Simulation summary

tetragonal CaC4O4 (I41/amd, #141), +1.6% uniaxial strain along [100], other dimensions held | hybrid DFT (HSE06) | calculated VBM–CBM gap: 5.53 eV
tetragonal USb2 (P4/nmm, #129), +0.5% uniaxial strain along [100] | DFT (r2SCAN) | calculated VBM–CBM gap: 0.00 eV; vs experimental value: unstrained USb2 (P4/nmm): band gap 0 eV (a metal, no gap)
beta-tetrathiafulvalene (C6H4S4), at 4.5 GPa | HSE06+D3 (remark: doubtful) | CBM effective mass: 1.73 m₀
NiAs-type TiS, at 3 GPa | PET-OMAD-S (machine-learned potential) | atomic volume: 14.0 A^3/atom; vs experimental value: TiS (P63/mmc) at ambient pressure: volume 15.18 Å³/atom (diffraction)
rhombohedral VMn2GaO6 (R3, #146), -1.6% biaxial strain in the (0001) plane | MACE-MPA-0 (machine-learned potential) | atomic volume: 10.6 A^3/atom
rhombohedral Ba2NCl (R-3m, #166) | AM05 | CBM effective mass: 0.58 m₀
orthorhombic SrCaMgPAs (Cmc21, #36), +3.6% biaxial strain in the (100) plane | GLLB-SC | directional harmonic mean hole mass ⟨1/mh*⟩⁻¹: 0.487 m₀
TiPtSi (Pnma) | DFT (r2SCAN) | bulk modulus B: 204 GPa